Calculated properties

Formula; Space group; System; experimental value; Theory; Remark; Result
In3AsP2; Cc; -; -; r²SCAN+rVV10; -; volume 26.3 Å3/atom
ZrW2O8; P-3m1; -; -; r²SCAN and r²SCAN+rVV10; -; largest ω_LO among the polar modes 1017 cm^-1
Ba₂Ni₃F₁₀; C2/m; -; -; r²SCAN+U; without LO-TO splitting; ω_max(Γ) 513 cm^-1
Ba3V2O8; R-3m; -; -; r2SCAN; -; "centroid of the Ba-projected phonon DOS 95 cm^-1; centroid of the V-projected phonon DOS 426 cm^-1; centroid of the O-projected phonon DOS 395 cm^-1"
Bi₃ScO₆; P2₁/c; holes in the valence band; -; HSE06 + SOC; -; "Seebeck coefficient at 900 K and a carrier concentration of 1e+18 cm⁻³ 782 μV K⁻¹; Seebeck coefficient at 900 K and a carrier concentration of 1e+19 cm⁻³ 583 μV K⁻¹; Seebeck coefficient at 900 K and a carrier concentration of 1e+20 cm⁻³ 386 μV K⁻¹; Seebeck coefficient at 900 K and a carrier concentration of 1e+21 cm⁻³ 192 μV K⁻¹"
GaCrS₃; Pnma; -; -; r2SCAN; -; "root-mean-square displacement of Ga along one axis at 298 K 0.099 angstrom; root-mean-square displacement of Cr along one axis at 298 K 0.084 angstrom; root-mean-square displacement of S along one axis at 298 K 0.094 angstrom"
HgGa₄As₄S; R3m; conduction-band electrons; -; HSE06 + SOC; -; maximum S²σ/τ at 900 K for abs(S) ≥ 100 μV/K 5.0 ×10¹⁰ W/(m K² s)
KGaI4; P21/c; -; -; r²SCAN+rVV10 and r²SCAN; -; "ν of the strongest IR band 215 cm^-1; highest infrared intensity among the vibrational modes 106 km/mol; total infrared intensity 421 km/mol; largest ω_LO among the polar modes 237 cm^-1"
Sr₂Sb₂O₂Se₃; C2/m; conduction-band electrons; -; HSE06 + SOC; -; "Seebeck coefficient at 900 K and a carrier concentration of 1e+18 cm⁻³ -643 μV K⁻¹; Seebeck coefficient at 900 K and a carrier concentration of 1e+19 cm⁻³ -453 μV K⁻¹; Seebeck coefficient at 900 K and a carrier concentration of 1e+20 cm⁻³ -262 μV K⁻¹; Seebeck coefficient at 900 K and a carrier concentration of 1e+21 cm⁻³ -103 μV K⁻¹"
MgS; R3m; -; MgS (Fm-3m): volume = 17.61 Å³/atom (diffraction); r2SCAN; -; volume 22.7 Å3/atom
stillwellite-type strontium borophosphate; -; at 300 K; -; r2SCAN; -; "median group velocity v_g of the heat carriers in the most thermally resistive direction 1.6 km/s; median relaxation time τ of the heat carriers in the most thermally resistive direction 1.3 ps"
cubic stannous tungstate; -; -; SnWO4 (Pnna): volume = 13.65 Å³/atom (diffraction); r2SCAN; -; volume 16.6 Å3/atom